Zr2IrPt (Amm2); r2SCAN; electric field gradient (EFG) Vzz at iridium nuclei 21.9 ×10²¹ V/m²; (Vxx − Vyy)/Vzz at the Ir site 0.33; Ir NQCC (absolute value) 433 MHz; position of the highest-frequency peak in the iridium NQR spectrum 220 MHz; electric field gradient (EFG) Vzz at platinum nuclei 26.8 ×10²¹ V/m²; (Vxx − Vyy)/Vzz at the Pt site 0.06
Mn₂VAl (P4/mmm); r²SCAN + SOC; MAE per unit volume -0.031 MJ/m³; magnetocrystalline energy -0.0036 meV per magnetic atom
trigonal CaMg₂Bi₂(0001)/cubic K₂Se(111) stack; r²SCAN+rVV10 with HSE06 band edges (remark: this method missed its lab check); CBO (film relative to the substrate) -0.11 eV
Nb₃RuIr₂ (Cmmm); r2SCAN; Ir NQCC (absolute value) 182 MHz; position of the highest-frequency peak in the iridium NQR spectrum 91.2 MHz
Ba3P2Se8 (P21/c), Mn on Ba's site, site 4e at 0.42 0.52 0.33, in the growth that favours it most; r²SCAN+rVV10 with HSE06 band edges; formation energy ΔEf with the Fermi level at the center of the bandgap 1.89 eV
LaFeGe (P4/nmm); r²SCAN + SOC; orbital moment μL of Fe for spins parallel to the c axis 0.073 Bohr magnetons
Ta₃Ba/SiO₂ interface; r2SCAN (remark: a learned potential made the glass; the effective work function missed its lab check); unrelaxed work of adhesion 1.519 J m-2
La2Pd15Au2 (R-3m); r2SCAN; Au NQCC (absolute value) 137 MHz; position of the highest-frequency peak in the gold NQR spectrum 68.5 MHz
InSb₂Se₄Br (C2/m); revTPSS; computed minimum direct energy gap 1.24 eV; vs measured: band gap = 1.35 eV (UV-vis diffuse reflectance)
Fe₂Pt₉Au (P4/mmm); r2SCAN; electric field gradient (EFG) Vzz at iron nuclei -0.16 ×10²¹ V/m²; electric field gradient (EFG) Vzz at gold nuclei 3.14 ×10²¹ V/m²; (Vxx − Vyy)/Vzz at the Au site 0.00; Au NQCC (absolute value) 41.6 MHz; position of the highest-frequency peak in the gold NQR spectrum 20.8 MHz
orthorhombic BiInO₃(100)/cubic KZnF₃(110) stack; r²SCAN+rVV10 with HSE06 band edges; CBO (film relative to the substrate) -0.88 eV
Nb₂MnFe (Fm3̄m); r²SCAN + SOC; orbital contribution to the Fe magnetic moment with spins oriented along the a axis 0.033 Bohr magnetons
ZrMnNi (Imma); r2SCAN; stiffness constant D in the magnon dispersion E = Dq² 660 meV Å²; exchange stiffness 16 pJ/m
Zr2MnB2 (P4/mbm); r²SCAN + SOC; MAE per unit volume 0.55 MJ/m³; magnetocrystalline energy 0.23 meV per magnetic atom
Bi3CuO6 (P2/m); GW (G0W0 from r²SCAN); computed minimum direct energy gap 1.48 eV; renormalisation factor Z at the valence-band maximum 0.72; CBM quasiparticle weight Z 0.69; computed Eg (with SOC) 1.33 eV; computed smallest direct gap including spin–orbit coupling (SOC) 1.46 eV
Ba₈SbP₄ (F4̄3m); r²SCAN+rVV10; ΔEf -1.11 eV/atom